Computed values

wurtzite ZnTe, +1.2% biaxial strain in the (10-10) plane
functional: Stillinger-Weber (force field)
atomic volume: 29 Å³/atom
measured: unstrained ZnTe (P63mc): volume = 27.59 Å³/atom (diffraction)